MS2 predicts that Bi6Cu3IS10 (Pnma, No. 62) has a volume of 24 Å³ per atom. Experiment gives it a volume of 23.98 Å³/atom (296 K, diffraction).

revPBE+D3 predicts that AlI3 (P21/c, No. 14) has a volume of 39 Å³ per atom. Measurements on AlI3 (P21/c) find a volume of 41.17 Å³/atom (diffraction).

r2SCAN0 gives orthorhombic perovskite BaS3Zr a volume of 25 Å³ per atom.

optB88-vdW gives CoGa3 (P42/mnm) a volume of 16 Å³ per atom. In the lab, it shows a volume of 15.33 Å³/atom (diffraction).

r2SCANh predicts that forsterite (Mg2SiO4) (Pnma) has a volume of 10 Å³ per atom. Experimentally, Mg2SiO4 (Pnma) has a volume of 10.37 Å³/atom (295 K, diffraction).

MS2 gives Hg7InS6Cl5 (P-1) a volume of 26 Å³ per atom. As measured, it has a volume of 25.02 Å³/atom (293 K, diffraction).

PET-OMat (a learned potential that was trained on PBE), at its own relaxed structure and not DFT's gives Na2O2 (P-62m) a volume of 13 Å³ per atom. In experiments on it, the volume is 12.48 Å³/atom (diffraction).

PBE+D3 gives Pt2Si (I4/mmm, No. 139) a volume of 15 Å³ per atom. Experiment gives Pt2Si (I4/mmm) a volume of 15.49 Å³/atom (diffraction).

revPBE+D3 gives eta-Ni3Ti (P63/mmc, No. 194) a volume of 11 Å³ per atom. When it is measured, the volume is 11.67 Å³/atom (diffraction).

PBE predicts that wurtzite SZn (P63mc, No. 186) has a volume of 20 Å³ per atom. As measured, it has a volume of 19.81 Å³/atom (diffraction).

r²SCAN predicts that GeRu2V (Fm-3m, No. 225) has a volume of 13 Å³ per atom.

optB88-vdW predicts that GdNi (Cmcm, No. 63) has a volume of 20 Å³ per atom. Experiment gives GdNi (Cmcm) a volume of 20.66 Å³/atom (diffraction).

optB86b-vdW predicts that TmZn (Pm-3m, No. 221) has a volume of 21 Å³ per atom. In experiments on it, the volume is 21.70 Å³/atom (diffraction).

B3LYP predicts that Cs2ZnGe3Te8 (P212121) (remark: it relaxed far from the starting structure) has a volume of 45 Å³ per atom. Experiment gives it a volume of 35.86 Å³/atom (293 K, diffraction).

PBEsol gives B6Gd (Pm-3m, No. 221) a volume of 10 Å³ per atom. Measurements on it find a volume of 9.93 Å³/atom (diffraction).

MS2 predicts that CaOSZn (P63mc, No. 186) has a volume of 17 Å³ per atom.